{"formula": "Rb3AuPb4", "sg": "Pmmn", "xc": "r2SCAN", "V/N [A^3/atom]": 42}
{"formula": "CdI2-type SiS2", "sg": "P-3m1", "xc": "vdW-DF3-opt2", "V/N [A^3/atom]": 18, "experiment": "SiS2 (I-42d): volume = 21.34 Å³/atom (diffraction)"}
{"formula": "GdRhTe", "sg": "Pnma", "xc": "r2SCAN", "V/N [A^3/atom]": 22}
{"formula": "Ho2Be2SiO7", "sg": "P-421m", "xc": "r2SCAN", "V/N [A^3/atom]": 10, "experiment": "volume = 10.52 Å³/atom (diffraction)"}